Within DFT (r2SCAN), CsCl-type TiRu is found to have a formation energy of -0.8 eV/atom. In the lab, it shows a formation enthalpy of -154 kJ/mol (by calorimetry).